DFT results

r2SCAN meta-GGA run on BiCuIn2 (#160), (0001) biaxial strain, ε = +1.2% (remark: doubtful) finished: total energy per atom referenced to zero strain = 1.884 meV per atom
HSEsol run on MnNi3Co (I4mm) finished: average DOS within approximately ±0.2 eV of the Fermi level = 0.239 states/eV per atom, electron spin polarization in an energy window around EF = -14.48 %, largest on-site spin moment = 3.862 μB
GAM run on CdGeS2 (#123) finished: formation energy per atom = -0.21 eV/atom
HSE06 hybrid DFT run on BaYBS4 (C2/m), on the lattice of BaBiBS4 finished: theoretical electronic band gap = 2.79 eV
DFT (PBEsol) run on CCdCr2 (#160) finished: theoretical electronic band gap = 0.00 eV
r2SCAN meta-GGA run on Co2AgNi5 (P2), +0.75% biaxial strain in the (001) plane finished: longest Ag–neighbour distance in the first coordination sphere = 2.603 Å, strain component in the direction normal to (001) = -0.464 %
DFT (PBEsol) run on Na4O5Te (#79), (110) biaxial strain, ε = +1% finished: cell volume per atom = 13.1 A^3/atom [experiment: unstrained Na4O5Te (P-1): volume = 11.88 Å³/atom (diffraction)]
r²SCAN+D3(BJ) run on C18H24N2O4 (#2), P = 2 GPa (remark: doubtful) finished: conduction-band effective mass = 2.20 m₀
r2SCAN meta-GGA run on CrMoPt6 (#123) finished: cell volume per atom = 15.1 A^3/atom
vdW-DF run on Cd7Se6Te (#160) (remark: doubtful: the gap is so narrow that the bands may be crossed or inverted) finished: theoretical minimum direct band gap = 0.125 eV
WC run on uranium arsenide (UAs) (#194) (remark: doubtful: it includes the strain energy of another functional's geometry) finished: energy difference ΔE with respect to the Pm-3m phase = 441.1 meV per atom
SCAN run on Sr2SeTe (P4/nmm) finished: conduction-band effective mass = 0.24 m₀